DFT results

| crystal | space group | case | lab value | theory | remark | result |
|---|---|---|---|---|---|---|
| gallium(III) antimonide | - | - | highest zone-centre phonon 226 cm⁻¹ (by Raman scattering, on a bulk sample) | TPSS | without LO-TO splitting | top zone-centre optical mode 210 cm-1 |
| LuAlGa$_{2}$O$_{6}$ | #8 | - | - | PBEsol0 | - | calculated energy gap 5.02 eV |
| MgCdZn$_{4}$O$_{6}$ | #10 | under biaxial strain of -0.8% in the (001) plane | - | GGA-PBE | - | elastic strain energy 1.428 meV/atom; mean in-plane stress σ$_{∥}$ (positive = tensile) -2.659 GPa |
| AlTaO4 | Cmmm | +2% biaxial strain in the (100) plane | - | GGA-PBEsol | - | calculated minimum vertical band gap 1.946 eV |
| SrBaRhO$_{4}$ | #107 | +2.4% biaxial strain parallel to (001), zero out-of-plane strain | - | GGA-PBEsol | - | mean nearest-neighbour distance 2.181 angstrom; shortest center-to-vertex distance in the Sr coordination polyhedron 2.592 angstrom; longest Sr bond length in the first coordination shell 2.852 angstrom |
| selenium disulphide | #5 | under biaxial strain of +1% in the (010) plane | - | PBE+D3(BJ) | - | longest Se bond length in the first coordination shell 2.418 angstrom; (010) out-of-plane strain -1.248 % |
| La2TiGaO6 | P4/mmm | - | - | GGA-PBEsol | - | calculated density 6.925 g/cc; mean nearest-neighbour distance 2.096 angstrom; a-axis length 3.884 angstrom; unit-cell edge length c 7.812 angstrom; average of the 6 shortest interatomic distances from the Ga site 1.938 angstrom |
| ordered Hf$_{0.5}$Ti$_{0.5}$O$_{2}$ | #5 | +2% biaxial strain parallel to (001), zero out-of-plane strain | - | GGA-PBEsol | - | calculated minimum vertical band gap 3.078 eV |
| ZrSiC$_{2}$ | #156 | - | - | GGA-PBE | - | formation energy from the elements -0.07 eV/atom |
| nickel hexathiohypodiphosphate | #12 | +1.5% biaxial strain parallel to (001), zero out-of-plane strain | - | rVV10 | - | mean nearest-neighbour distance 2.157 angstrom; shortest center-to-vertex distance in the Ni coordination polyhedron 2.487 angstrom; longest Ni bond length in the first coordination shell 2.488 angstrom |
| BaAu2 | P6/mmm | - | - | GGA-PBEsol | - | frequency of the lowest Γ-point optical mode (negative values denote imaginary frequencies) 50.09 cm-1 |
| indium sesquitelluride | #44 | - | In2Te3 (α, F-43m): band gap 1.2 eV (0 K) | PW91 | doubtful: the gap is so narrow that the bands may be crossed or inverted | calculated energy gap 0.09 eV |